First-principles data

chalcopyrite AgAlSe2, under uniaxial strain of +2% in the [100] direction
functional: r²SCAN
calculated minimum direct band gap: 1.775 eV
experiment: unstrained AgAlSe2 (I-42d): band gap 2.7 eV (powder, diffuse reflectance)

Al3 Hf2 Mn1 Ti1 in P6mm, no. 183, under uniaxial strain of +1% in the [11-20] direction
functional: r²SCAN
remark: doubtful
wavenumber of the lowest-lying optical phonon at the Brillouin zone centre (negative if imaginary): 110.8 cm^-1

Ag1 Sc1 Si1 in P-6m2, no. 187
functional: GGA-PBEsol
volume per atom: 17.0 Å^3/atom

Ba3 Ca1 Te4 in Cmmm, no. 65, +1% equibiaxial strain in (001)
functional: r2SCAN0
calculated band-gap energy: 3.18 eV